Simulation summary

With r²SCAN, we obtain for the Al<sub>3</sub>PAs<sub>2</sub> (100) surface (space group #119) (8.0 Å slab) a surface energy σ of 0.9 J m⁻².
Calculations on N substituting for O (site 3 of 3) in Ba3Ti2O7 (space group Fmm2) (1 in 14) with r²SCAN yield an a of 5.681 Å, a b lattice parameter of 21.44 Å, a c-axis lattice parameter of 5.697 Å, a mean dopant–neighbour distance over the 2 closest atoms of 2.085 Å and an atomic volume change ΔΩ/Ω<sub>0</sub> of 0.637 %.
Calculations on the W<sub>2</sub>VCN<sub>2</sub> (010) surface (space group #38) (8.5 Å slab) with GGA-PBEsol yield a surface energy σ of 3.0 J m⁻².
Calculations on a neutral tellurium vacancy in ordered CdTe<sub>0.25</sub>Se<sub>0.75</sub> (space group #215) (32-atom supercell, elemental reference states) with vdW-DF2 (remark: doubtful: it includes the strain energy of another functional's geometry) yield an energy of formation of 0.5 eV.
With GGA-PBE, we obtain for the NiCoBeGe (110) surface (space group #216) (5.8 Å slab) (remark: doubtful: it includes the strain energy of another functional's geometry) a surface energy σ of 1.3 J m⁻².
With GGA-PBE, we obtain for TiSiC<sub>2</sub> (space group #186) a calculated energy gap of 1.2 eV.
With optB88-vdW, we obtain for the (010) surface of BaN2 (space group C2/c) (4.4 Å film) a D(E) averaged from about 0.2 eV below to about 0.2 eV above E<sub>F</sub> of 0.636 states/eV per atom.
With LDA, we obtain for the TaZr<sub>2</sub>C<sub>3</sub> (10-10) surface (space group #164) (11.2 Å slab) a work function of 3.8 eV.
Calculations on the SnBa (100) surface (space group #63) (10.7 Å slab) with GGA-PBE yield a work function of 2.9 eV.
Calculations on MgTa2O6 (space group P42/mnm) with revTPSS (remark: doubtful: it includes the strain energy of another functional's geometry) yield a heat of formation of -2.8 eV/atom.
Calculations on the GaBAs<sub>2</sub> (11-20) surface (space group #160) (7.4 Å slab) with GGA-PBEsol yield a calculated smallest valence-to-conduction band gap at the same k-point of 1.008 eV.
Calculations on the (110) surface of RhCo4 (space group I4/m) (7.9 Å film) with GGA-PBEsol yield a work function of 4.3 eV.
With WC, we obtain for the (11-20) surface of Ti3NbN4 (space group R-3m) (4.5 Å film) (remark: doubtful: it includes the strain energy of another functional's geometry) a surface energy σ of 3.0 J m⁻².
With LDA, we obtain for a neutral silicon vacancy in stishovite (SiO<sub>2</sub>) (space group #136) (24-atom supercell) (remark: doubtful: the moment doesn't fit the electron count, so bands are partly filled on this k-mesh) a net μ<sub>spin</sub> per cell of 2.981 μ_B and a largest on-site spin moment of 0.426 μ_B.
Experimentally, ZrGeO4 (I41/a) has a highest zone-centre phonon of 802 cm⁻¹ (powder, Raman spectroscopy). With r²SCAN, we obtain for ZrGeO<sub>4</sub> (space group #65) (remark: without LO-TO splitting) a highest phonon wavenumber at q = 0 (without LO–TO splitting) of 805 cm^-1.
With GGA-PBE, we obtain for mercury substituting for aluminum in AlIn<sub>2</sub>As<sub>3</sub> (space group #119) (1 in every 5 substituted) a substitutional energy of 1.6 eV.